Calculated properties

At the DFT-r2SCAN level, La3OSn (Pm-3m, no. 221) (biaxial ε∥ = -1.6%, (001) plane) shows an atomic volume of 25.4 Å3/atom. According to DFT-PBEsol, Mg2Cd3Se2Te3 (Imm2) has a harmonic average of the effective mass of holes over crystal directions of 0.271 m_e, an arithmetic mean of the Voigt and Reuss shear moduli of 13.49 GPa, a Hill-averaged Young's modulus of 36.63 GPa, a ν_VRH of 0.357 and an aggregate compressional wave velocity VP of 3.510 km s⁻¹. According to DFT-r2SCAN, BaPdTe2 (I-4m2, no. 119) has a θD^el of 187.1 K. According to HSEsol, Ge5Si3 (R3m, no. 160) ([11-20] axis strained uniaxially by +2.4%) has a lowest zone-center optical phonon frequency (negative if imaginary) of 61.88 cm^-1. At the M06-HF level, LiNaSc2Te4 (I-4, no. 82) shows a calculated lowest direct bandgap of 7.885 eV. At the DFT-r2SCAN level, Cu2O4Si (I-42d, no. 122) (remark: doubtful) shows a lowest zone-center optical phonon frequency (negative if imaginary) of 33.54 cm^-1. At the DFT-HSE06 level, AsVZr (I4/mmm, no. 139) shows a lowest zone-center optical phonon frequency (negative if imaginary) of 122.1 cm^-1. At the MACE-MPA-0 (machine-learned potential) level, CrMnAl (I4mm) shows a second-order elastic constant C44 of 116.1 GPa, a ν_VRH of 0.230, an aggregate compressional wave velocity VP of 6.812 km s⁻¹, a speed of sound (shear waves, polycrystal) of 4.032 km s⁻¹ and a θD^el of 577.9 K. According to DFT-HSE06, PbSn5Te6 (P-31m, no. 162) has a ΔEf of -0.25 eV/atom. According to DFT-r2SCAN, Bi2MgO6 (P4_2/mnm, no. 136) ([001] axis strained uniaxially by +3%) has a lattice parameter a of 4.795 Å, a cell length c of 10.05 Å, a mass per unit volume of 7.734 g/cc, an average nearest-neighbour interatomic distance of 2.081 Å, a shortest Mg–neighbor distance in the first coordination shell of 2.058 Å and a first-shell Mg bond distance (max.) of 2.121 Å. As measured, unstrained Bi2MgO6 (P42/mnm) has a = 4.826, c = 9.719 Å (powder). At the DFT-HSE06 level, Heusler AlRu2Ta (remark: doubtful) shows a calculated lowest direct bandgap of 0.938 eV. According to DFT (LDA), Co2Ir2Ni (Cm) has an electronic DOS in a window of about ±0.4 eV centered on the Fermi energy of 1.558 states/eV per atom, a spin polarization near the Fermi level of -12.60 % and a largest local spin magnetic moment μ_spin of 1.004 μB. According to DFT-r2SCAN, Mg2CdHgZn2Te6 (P2) (-1.2% biaxial strain in the (001) plane) has a calculated lowest direct bandgap of 0.989 eV. According to DFT-HSE06, PdRh2Si2 (P4/mbm, no. 127) has an electronic DOS in a window of about ±0.2 eV centered on the Fermi energy of 0.295 states/eV per atom. At the HSE12s level, MoN (P6_3/mmc, no. 194) ([0001] axis strained uniaxially by -0.5%) shows an atomic volume of 9.7 Å3/atom. Experiment gives unstrained MoN (P63mc) a volume of 10.01 Å³/atom (diffraction). At the PET-OMAD-S (machine-learned potential) level, TiIn3 (I4/mmm) shows a B0 of 82 GPa. At the DFT (LDA) level, Nb3Pd2 (I4/mmm) (remark: doubtful: it includes the strain energy of another functional's geometry) shows a ΔEf of -0.27 eV/atom. According to DFT-PBEsol, GaMgRhTi (F-43m, no. 216) has a B0 of 143 GPa. At the PET-OMat-S (machine-learned potential) level, In3Pd2 (P-3m1, no. 164) ([11-20] axis strained uniaxially by +2%) shows an E_strained − E_unstrained of 1.976 meV/atom and a longitudinal stress in uniaxial tension (+) or compression (−) of 1.535 GPa. At the PET-MAD-S 1.6 (machine-learned potential) level, AgI3 (R-3m, no. 166) shows a ΔEf of -0.31 eV/atom. According to PET-OMAD-S (machine-learned potential), Mo3N4Zr3 (R32, no. 155) has an atomic volume of 12.4 Å3/atom. According to optB88-vdW, AsPd2SbSr2 (C2/m, no. 12) has a mixing enthalpy with respect to P63/mmc SrPdSb and P63/mmc SrPdAs of 5.467 meV/atom. At the rigid-ion Morse (force field) level, Mg3ZnO4 (C2/m) (+1.6% biaxial strain in the (010) plane, other dimensions held) shows an E_strained − E_unstrained of 5.931 meV/atom and an average in-plane normal stress (+ tensile, − compressive) of 6.086 GPa. At the DFT (LDA) level, P2SeTeTi2 (Imm2, no. 44) (remark: doubtful: it includes the strain energy of another functional's geometry) shows a ΔEf of -0.93 eV/atom. According to optPBE-vdW, Pt3Si2 (R-3m) has a ΔEf of -0.33 eV/atom. According to HSE06+D3(BJ), PtS2Se2Ti (P-3m1, no. 164) (remark: without LO-TO splitting) has a highest Γ-point phonon frequency of 360 cm^-1. According to DFT-r2SCAN, CoSiV (F-43m, no. 216) has a lowest zone-center optical phonon frequency (negative if imaginary) of 306.7 cm^-1, a mean phonon thermal conductivity κph at a temperature of 300 K of 61.76 W/m-K and a lattice thermal conductivity (κxx + κyy + κzz)/3 at 300 K with one isotope per element of 62.73 W/m-K. According to WC, AuGa2La3 (P4/mmm, no. 123) (biaxial ε∥ = -0.75%, (001) plane) has a calculated band gap Eg of 0.00 eV. At the AM05 level, Hf3Si2 (P4/mbm, no. 127) ((110) plane strained biaxially by -3%, remaining dimensions unchanged) shows an electronic DOS in a window of about ±0.2 eV centered on the Fermi energy of 0.641 states/eV per atom, an E_strained − E_unstrained of 38.46 meV/atom and an average in-plane normal stress (+ tensile, − compressive) of -12.46 GPa. At the HISS level, Pd2Sc2Zn (C2/m, no. 12) shows an electronic DOS in a window of about ±0.4 eV centered on the Fermi energy of 0.472 states/eV per atom. According to B3LYP, CdO6STi (P312, no. 149) has a B0 of 138 GPa. At the DFT-r2SCAN level, AlMgSi2Y (P3m1, no. 156) shows a calculated band gap Eg of 0.00 eV.